First-principles data

## trigonal BaMnP2Se8(10-10) surface [P-3], 10.5 Å thin film
r2SCAN results
magnetic moment: 0.2 μB/atom

## cubic KRbU2O6 (potassium rubidium uranium oxide) [Fm-3m]
mTASK results
magnetic moment: 0.2 μB/atom

## monoclinic ordered Co2Si0.25Ge0.75 [Pm]
HSE06 results
remark: doubtful: the cells may be in different spin or electronic states, so their differences needn't come from the stated change
magnetic moment: 0.8 μB/atom

## MnFeNiGa [F-43m]
PBEsol+SOC results
magnetic moment: 1.0 μB/atom
experiment: saturation moment per atom 0.8625 μB (5 K, SQUID magnetometry)

## hexagonal SmPdP (samarium palladium phosphide) [P6_3/mmc], (11-20) face, 4.1 Å thin film
r2SCAN results
magnetic moment: 1.8 μB/atom

## intermetallic CrIr4, (110) film, thickness ≈ 8 Å, indexed as {210} in the underlying cubic cell
LDA results
magnetic moment: 0.1 μB/atom

## DyPtSb [F-43m], (110) surface, 4.6 Å film
PBEsol results
magnetic moment: 1.6 μB/atom

## orthorhombic HfVO4 (hafnium vanadium oxide) [Pmmm], (100) face, 7.7 Å thin film
r2SCAN results
magnetic moment: 0.2 μB/atom